Simulation summary

| Crystal | Space group | Case | Functional | Remark | Calculated min. direct gap [eV] | measured |
|---|---|---|---|---|---|---|
| B-type Sc2O3 | C2/m | +0.75% uniaxial strain parallel to [001] | HSE | - | 5.514 | unstrained Sc2O3 (Ia-3): band gap 6.0 eV (approximate) |
| CdB2GeO6 | R-3 | - | HLE16 | - | 4.718 | - |
| Al2O3 | R3m | - | LAK | - | 5.336 | Al2O3 (R-3c): band gap 8.8 eV |
| ordered PbMgS1.5Se0.5 | R-3m | constrained to the Pb2Cd2S3Se lattice | AM05 | - | 1.038 | - |
| Ba2Bi2O5 | P21/c | - | LMBJ | - | 3.002 | - |
| BeAg2TiS4 | I-42m | -1% uniaxial strain parallel to [100] | GGA-PBEsol | - | 1.121 | - |
| GaSeCl | P21/m | - | PBEsol+D3(BJ) | - | 2.234 | - |
| ZnGa2SiP4 | I-42m | - | mTASK | - | 2.555 | - |
| trigonal Se | P3121 | -2% biaxial strain in the (10-10) plane | r2SCAN+D3(BJ) | - | 1.522 | unstrained Se (P3221): smallest direct gap 1.95 eV (at an unstated temperature) |
| alpha-Zr2N2S | - | -2.4% uniaxial strain parallel to [0001] | M06-2X | - | 5.162 | - |
| Y5LuN6 | C2/m | - | AM05 | doubtful: the gap is so narrow that the bands may be crossed or inverted | 0.502 | - |
| B3 BeS | - | +1% uniaxial strain parallel to [001] | GGA-PBEsol | - | 5.510 | - |
| InAlS2 | Cc | on the lattice of InAlSe2 | B1WC | - | 2.517 | - |
| orthorhombic SrZrO3 | Pnma | biaxial ε∥ = +2%, (001) plane | optB88-vdW | - | 3.643 | - |
| Tl3OCl | C2/m | - | r2SCAN+rVV10 | - | 0.854 | - |
| LiGaSSe | I212121 | biaxial ε∥ = -1%, (010) plane | GGA-PBEsol | - | 2.563 | - |